{"compound": "Ti2IrGe5", "space_group": "C222", "method": "hybrid DFT (HSE06)", "calculated energy band gap [eV]": 0.0}
{"compound": "EuPdGe3", "space_group": "I4mm", "method": "DFT (r2SCAN)", "calculated energy band gap [eV]": 0.0}
{"compound": "K3NaSe2", "space_group": "P-4m2", "method": "hybrid DFT (HSE06)", "calculated energy band gap [eV]": 2.9}
{"compound": "Cu2CdGeSe2S2", "space_group": "P1", "method": "DFT (r2SCAN)", "calculated energy band gap [eV]": 0.5}
{"compound": "MgCdHg2Te4", "space_group": "P-42m", "method": "DFT (LDA)", "calculated energy band gap [eV]": 0.4}
{"compound": "Al3 As1 In3 N5", "space_group": "P3m1", "method": "BEEF-vdW", "calculated energy band gap [eV]": 0.0}
{"compound": "famatinite-type Cu3AsSe4", "system": "+1.6% uniaxial strain along [001], other dimensions held", "method": "DFT-PBEsol", "calculated energy band gap [eV]": 0.0, "experimental value": "unstrained Cu3AsSe4 (I-42m): band gap 0.88 eV (298 K)"}
{"compound": "CdGa4Sb4Te", "space_group": "R3m", "method": "M06-SX", "calculated energy band gap [eV]": 0.8, "experimental value": "CdGa4Sb4Te (alloy, F-43m): band gap 0.8 eV (300 K, handbook value)"}
{"compound": "ordered ZnS0.6Se0.4", "space_group": "R3m", "method": "Hartree-Fock", "calculated energy band gap [eV]": 9.3}
{"compound": "orthorhombic cesium lead bromide", "space_group": "Pnma", "system": "+1.6% uniaxial strain along [010], other dimensions held", "method": "WC", "calculated energy band gap [eV]": 2.8}
{"compound": "Rb2GeF6", "space_group": "Fm-3m", "system": "on the lattice of Cs2GeF6", "method": "HSE06@PBE", "calculated energy band gap [eV]": 8.3}
{"compound": "CaAgIn2", "space_group": "Cmcm", "method": "hybrid DFT (HSE06)", "calculated energy band gap [eV]": 0.0}